Calculated properties

MgSc2Pd3 (P4/mmm) (+3.6% strain along the [110] axis, no transverse cell relaxation) was studied in r2SCAN meta-GGA, where its energy relative to the unstrained cell equals 12.12 meV/atom and its uniaxial stress, positive in tension equals 5.921 GPa.

Within DFT (PBEsol), Li2SrI4 (C2/m) is found to have an energy of formation of -1.58 eV per atom.

Within DFT-LDA, CsK2Cl3 (P-3m1) is found to have a calculated smallest direct gap of 4.550 eV.

Within PET-MAD-S 1.6 (machine-learned potential), KAlSeS (C2) is found to have a highest zone-centre vibration of the computed cell of 503.7 cm⁻¹.

HfTi5C3 (P31m) was studied in GFN1-xTB (tight binding), where its volume equals 13.3 Å³ per atom.

K2AuAgS2 (C2/m) was studied in r2SCAN+D3(BJ) (remark: without LO-TO splitting), where its top optical phonon equals 352 cm⁻¹.

Within HSEsol, ScZr2AgCu2Al3 (Amm2) is found to have a volume of 17.0 Å³ per atom.

cubic TiS2 (Fd-3m) (-2.25% biaxial strain in the (110) plane) was studied in r2SCAN meta-GGA, where its volume equals 19.1 Å³ per atom. In the lab, unstrained TiS2 (C2/m) shows a volume of 39.12 Å³/atom (diffraction).

Within DFT (PBEsol), Si2SeS2 (Cc) (lattice parameters set to Ge2SeS2 values) is found to have a static permittivity of 8.0.

CuZn2Si (Pmm2) was studied in PET-OMAD-S (machine-learned potential) (remark: without LO-TO splitting), where its top optical phonon equals 256 cm⁻¹.

Within HISS, Sc3CoNiPt (I4/mmm) is found to have a density of states within about 0.4 eV of the Fermi level of 0.374 states/eV per atom, a spin polarisation near the Fermi level of 29.88 % and a largest spin moment on one atom of 1.667 μB.

BeZn3SSe3 (P3m1) was studied in r2SCAN+D4, where its energy of formation equals -0.88 eV per atom.